PBEsol predicts that Co at the Ti position in L12 TiPt₃ (Pm-3m, no. 221) (1/8 substitution) (remark: doubtful) has an energy of substitution of 2.9 eV.
r²SCAN gives Ca₂V₂O₇ (C2/m, no. 12) a computed smallest direct gap of 3.724 eV. In the lab, Ca2V2O7 (P-1) shows a band gap of 2.67 eV (powder, UV-visible absorption edge).
PBEsol predicts that the (11-20) surface of Sc₃HfC₂S₂ (P3m1, no. 156) (5.1 Å slab) has a surface energy σ of 2.2 J m⁻².
r²SCAN predicts that CaZr2TeO8 (Cmmm) has a formation enthalpy of -2.8 eV atom⁻¹.